Simulation summary

HfKO₆TiY in F4̄3m, No. 216, at 2 GPa; HSE06 hybrid DFT; computed band gap: 3.83 eV
InSb in Cmcm, No. 63; DFT-LDA; volume: 27.1 Å³ per atom [measured: InSb (F-43m): volume = 33.85 Å³/atom (diffraction)]